Computed values

At the rVV10 level, W2Nb2O11 (R-3m, #166) shows a ΔE_f of -2.53 eV atom⁻¹. According to DFT (r2SCAN), Cu2InGaS4 (I-4) (+5.4% shear strain between [001] and [110]) (remark: without LO-TO splitting) has a highest-frequency Γ mode without LO–TO splitting of 347 1/cm. According to DFT (r2SCAN), Co5AlTa2 (C222, #21) has a magnetic moment of 0.45 μB per atom. According to MACE-MPA-0 (machine-learned potential), RuW2 (Cmmm, #65) has a ΔE_f of 0.18 eV atom⁻¹. According to hybrid DFT (HSE06), AgK4Cl5 (R-3m, #166) has a volume per atom of 29.4 Å^3/atom. At the DFT-PBEsol level, CuPdBaSi (R3m, #160) shows a near-Fermi-level density of states (DOS, window half-width ≈ 0.2 eV) of 0.430 states/eV per atom, a mean Fermi velocity ⟨v_F⟩ of 6.123 10⁵ m/s, a shear modulus (VRH average) of 25.15 GPa, a Hill-averaged Young's modulus of 67.07 GPa, an elastic stiffness c11 of 134.7 GPa and an elastic stiffness c12 of 58.60 GPa. At the DFT (r2SCAN) level, Cr3V2 (I4/mmm, #139) (under biaxial strain of +1% in the (110) plane) shows an a-axis length of 2.877 angstrom, a c-axis length of 14.60 angstrom, a mass density of 7.086 g/cc, an average nearest-neighbour interatomic distance of 2.460 angstrom, a min. Cr–1NN distance of 2.427 angstrom and a d_max from Cr to its first coordination shell of 2.557 angstrom. At the DFT (r2SCAN) level, TiCdK2O4 (I-4, #82) shows a volume per atom of 17.3 Å^3/atom. According to HISS, ZnMg3S3Te (R3m, #160) has a volume per atom of 24.1 Å^3/atom. According to DFT (LDA), BeMgSe2 (P-4m2, #115) (remark: doubtful: the cell and its end members may not have kept one structure) has an alloy formation enthalpy from the F-43m parent compounds MgSe and BeSe of 71.78 meV atom⁻¹. According to DFT (r2SCAN), Ga2Mg2O5 (R3m, #160) has a softest optical mode frequency at q = 0 (negative if unstable) of 70.37 1/cm. According to PET-OMAD-S (machine-learned potential), Mg2SeTe (P3m1, #156) has a softest optical mode frequency at q = 0 (negative if unstable) of 41.92 1/cm. At the DFT (r2SCAN) level, NbCuO3 (C2/m, #12) (under biaxial strain of +3% in the (100) plane) (remark: without LO-TO splitting) shows a highest-frequency Γ mode without LO–TO splitting of 886 1/cm. According to MACE-MPA-0 (machine-learned potential), In4ZnP4S (R3m, #160) has a softest optical mode frequency at q = 0 (negative if unstable) of 38.70 1/cm. At the DFT (r2SCAN) level, AlGa3As2Sb2 (Cmm2, #35) (remark: doubtful) shows a m_e* of 0.14 m0. At the SCAN level, SrGe2Br6 (C2/m, #12) shows a m_e* of 0.62 m0. According to PET-MAD-S 1.6+D3(BJ) (machine-learned potential), Sr2Ag2PAs (P-6m2) (at 3 GPa) has a softest optical mode frequency at q = 0 (negative if unstable) of 60.76 1/cm. According to PBEsol+SOC, Ag3Fe3O4 (R-3m, #166) (remark: not the ground state) has a magnetic moment of 1.10 μB per atom. According to DD-r2SCANH, ε-diindium trisulfide (shear strain of +3% between the [0001] and [1-100] directions) has a calculated smallest direct gap of 2.015 eV. As measured, unstrained In2S3 (β, I41/amd) has a smallest direct gap of 2.03 eV (300 K, optical). At the hybrid DFT (HSE06) level, Cs2SeF2Cl4 (I4/mmm, #139) ([110] axis strained uniaxially by +1.5%) shows a calculated E_g of 3.58 eV. According to DFT (r2SCAN), La2CF2 (P-3m1, #164) has a softest optical mode frequency at q = 0 (negative if unstable) of 90.56 1/cm, an average lattice thermal conductivity at 300 K of 2.615 W/m·K, a phonon thermal conductivity κ_ph in the plane normal to c at 300 K of 2.796 W/m·K and a directionally averaged lattice thermal conductivity at 300 K without isotope scattering of 2.615 W/m·K. According to AM05, CuAu2Ti (P4/mmm, #123) has a magnetic moment of 0.00 μB per atom. At the DFT (r2SCAN) level, Sn4GaZnRu6 (P6/mmm, #191) (remark: doubtful) shows a shear modulus (VRH average) of 56.48 GPa, a Hill-averaged Young's modulus of 149.8 GPa, an elastic stiffness c11 of 213.0 GPa, an elastic stiffness c12 of 124.4 GPa, an elastic stiffness c13 of 88.34 GPa and an elastic stiffness c33 of 268.7 GPa. At the r2SCAN+D3(BJ) level, KClF6 (R-3, #148) (uniaxial ε_[11-20] = +2.25%, ε_⊥ = 0) shows a calculated smallest direct gap of 3.563 eV. At the hybrid DFT (HSE06) level, Sr3Ca3SnS8 (R-3m) (-3% uniaxial strain along [11-20]) shows a calculated smallest direct gap of 1.978 eV. At the hybrid DFT (HSE06) level, NiCs2F5 (P4/mmm, #123) ([001] axis strained uniaxially by -1.2%) shows a volume per atom of 21.4 Å^3/atom. At the DFT-PBEsol level, AuSrSb (P-6m2, #187) shows an incompressibility of 54 GPa. According to HSEsol, manganese aluminium boride MAB phase (under biaxial strain of +1% in the (001) plane) (remark: doubtful: the run may have ended in a false, metastable or unconverged electronic or spin state) has a near-Fermi-level density of states (DOS, window half-width ≈ 0.2 eV) of 0.107 states/eV per atom, a spin polarization P close to the Fermi level of 99.14 % and a largest on-site spin moment of 0.618 μ_B. As measured, unstrained Mn2AlB2 (Cmmm) has an ordered moment of 0.71 μB (for Mn, at 1.6 K, by neutron diffraction). According to hybrid DFT (HSE06), TiAu2BaTe4 (I222, #23) (remark: without LO-TO splitting) has a highest-frequency Γ mode without LO–TO splitting of 286 1/cm. According to DFT (LDA), PtHfSSe3 (Pm, #6) has a calculated E_g of 0.23 eV. According to MS2, VZrTaN3 (P3, #143) (remark: doubtful: it includes the strain energy of another functional's geometry) has a ΔE_f of -1.23 eV atom⁻¹. According to DD-RSH-CAM, C2H3AgClN (P21/m) (at 3 GPa) has a calculated smallest direct gap of 5.661 eV.